{"compound": "cubic BAs", "space_group": "F-43m, No. 216", "measured": "highest zone-centre phonon 698 cm⁻¹ (zinc blende, single crystal, 294 K, Raman spectroscopy)", "method": "PET-OMat-S (machine-learned potential)", "remark": "without LO-TO splitting", "maximum zone-center phonon frequency (no LO-TO splitting) [1/cm]": 686}